Sc3GaC (Pm-3m): calculated and measured properties

Lattice constant a: calculated: PBEsol 4.434 Å; PBE 4.483 Å | experiment: 4.47 Å (powder)